DFT results

| Compound | Symmetry | Case | Theory | Volume [Å³ per atom] | experiment |
|---|---|---|---|---|---|
| tetragonal AgORb | I4/mmm, #139 | under biaxial strain of -1% in the (001) plane | DFT (PBEsol) | 23.5 | unstrained AgORb (I4/mmm): volume 23.74 Å³/atom (diffraction) |
| ScInAl2N4 | P2/m | -2% biaxial strain in the (001) plane | PET-OMat-S (machine-learned potential) | 10.0 | - |
| tetragonal N3Ta2Zr | I4/mmm, #139 | - | MACE-MPA-0 (machine-learned potential) | 11.5 | - |
| orthorhombic CSi5 | Imm2, #44 | at 2 GPa | DFT (PBEsol) | 16.0 | - |